formula  symmetry  system  experimental value  method  remark  volume [Å³/atom]
Cs3H2F  Immm, orthorhombic  -0.75% isotropic strain within the (001) plane  -  r²SCAN  -  29.9
NaKTe  F-43m, cubic  -  NaKTe (Pnma): volume = 33.78 Å³/atom (diffraction)  r²SCAN  -  39.3
ZrIr2Cu  P4/mmm  -  -  PET-OMat-S (machine-learned potential)  -  15.3
Na3AsS4  Pmn21, orthorhombic  -  -  PET-OMAD-S+D3(BJ) (machine-learned potential)  -  25.6
BaPdAs  P-6m2, hexagonal  -  -  LDA  -  24.7
Au2CdSnS4  I-42m, tetragonal  -  -  PBEsol+D3(BJ)  -  23.0
Si  Ia-3  +0.5% biaxial strain in the (111) plane  unstrained Si (Ia-3): volume = 18.26 Å³/atom (diffraction)  GFN1-xTB (tight binding)  -  20.3
SO2  P212121  at 8 GPa  SO2 (Aea2) at ambient pressure: volume = 18.45 Å³/atom (143 K, diffraction)  SCAN+rVV10  -  12.2
AlGeO3  P-31m, trigonal  under an applied pressure of 5 GPa  -  r²SCAN  -  11.3
CuSbTe  Pmn21, orthorhombic  -  -  AM05  -  23.3
CaRh2TlPb  I4mm, tetragonal  under an applied pressure of 5 GPa  -  PBEsol  -  21.0
Ti2VAlC2  P63mc, hexagonal  -  -  PBEsol  -  11.8
TaNbMoMn  Imm2, orthorhombic  -  -  HSE06  -  15.4
ordered Sn0.5Si0.5Se2  P-1, triclinic  -  -  rVV10  doubtful: it relaxed to a cell whose proportions differ from the given one's by over 8%  24.8
Ca6ZrSe8  Fm-3m, cubic  under an applied pressure of 1 GPa  -  HSE06  -  26.8
AuCuIn2Se4  I-4, tetragonal  -  -  r2SCAN+D3(BJ)  -  25.6
ordered MgSe0.5Te0.5  P3m1, trigonal  -  -  AM05  -  30.0
In4PN2Sb  P-4m2  -  -  PBEsol  -  21.8
AgAlSnTe4  I-4  -  -  MACE-MPA-0+D3(BJ) (machine-learned potential)  -  32.5
Ir4Cu3  R3, rhombohedral  under an applied pressure of 5 GPa  -  CHGNet 0.3.0 (machine-learned potential)  -  13.4
SnPb4S2Se3  Imm2, orthorhombic  -  -  PBEsol  -  26.9
Ta3Al  Cmcm, orthorhombic  -  -  EAM (force field)  doubtful: it relaxed to a cell whose proportions differ from the given one's by over 8%  18.3
N2H8AtCl  F-43m, cubic  under an applied pressure of 3 GPa  -  PBEsol  -  10.5
3R-MoSe2  -  uniaxial strain ∥ [1-100]: +0.5%  -  rVV10  -  21.3